DFT-HSE06 run on GaAs (space group P4₂/mnm) finished: calculated smallest valence-to-conduction band separation at the same k-point = 1.31 eV, calculated E_gap with SO coupling = 1.20 eV, mass density = 4.96 g/cm^3, decomposition energy ΔE_d (compound minus competing phases) = 80 meV per atom; vs lab value: GaAs (cubic, F-43m): band gap = 1.42 eV (direct), density = 5.32 g/cm³ (298 K); GaAs (sphalerite, F-43m): band gap = 1.42 eV (298 K)
DFT-r2SCAN run on Al8AsP7 (space group P2/m) finished: mass density = 2.52 g/cm^3, cohesive energy = 4.15 eV/atom
DFT-r2SCAN run on Cu₃As (space group I4/mmm) finished: mean atomic volume = 12.8 A^3/atom; vs lab value: Cu3As (P-3c1): volume = 13.48 Å³/atom (diffraction)
r2SCAN+rVV10 run on TaSe₃ (space group P2₁/m) finished: energy of exfoliation = 24.1 meV/Å², exfoliation energy excluding the vdW contribution = 5.5 meV/Å²
the study of a defect in HSE06 (on r2SCAN+rVV10's structures) run on CaYGaGeO₆ (space group Pm), hydrogen interstitial finished: interstitial H donor level below the CBM (HSE06) = 0.24 eV, E_A − E_VBM of the defect (HSE06) = 4.90 eV, deepest defect transition level measured from the nearer of the VBM and CBM (HSE06) = 0.24 eV
r2SCAN+U ΔSCF, scaled to measurement run on Lu₃YO₆ (space group Ia-3) finished: estimated position of the lowest-energy 4f–5d absorption of trivalent cerium = 2.44 eV
DFT-r2SCAN run on YSc₂SbO₇ (space group Cmcm) finished: mass density = 5.23 g/cm^3, decomposition energy ΔE_d (compound minus competing phases) = -9 meV per atom, cohesive energy = 6.34 eV/atom
r2SCAN+rVV10 run on KNa₂Zr₅Ni₄Cu₂Sn₆ (space group P3m1) finished: net magnetization = 0.00 μB/atom
DFT-HSE06 run on MgZnSbN₃ (space group Cmc2₁) finished: calculated VBM–CBM gap = 1.11 eV
DFT-r2SCAN run on TiSi₁₅C₁₆ (space group I-43m) finished: bulk modulus B_0 = 222 GPa
DFT-r2SCAN run on PdCuSb₂ (20-21) surface (space group P-3m1) finished: E_surf = 0.73 J m⁻²
optB88-vdW run on Li₁₄Pt₅B₁₀C₁₀ (space group R-3m) finished: calculated VBM–CBM gap = 0.00 eV
DFT-r2SCAN run on Pd₂AlO₆ (space group Pbcn) finished: bulk modulus B_0 = 214 GPa
DFT-HSE06 run on ordered Ba₀.₅Sr₀.₅I₂ (space group P2/m) finished: calculated VBM–CBM gap = 4.41 eV
DFT-HSE06 run on In₂SeS₂ (space group Cc) finished: calculated smallest valence-to-conduction band separation at the same k-point = 1.48 eV
DFT-r2SCAN run on SrY₄Si₃O₁₃ (space group P-3) finished: E_form = -3.57 eV/atom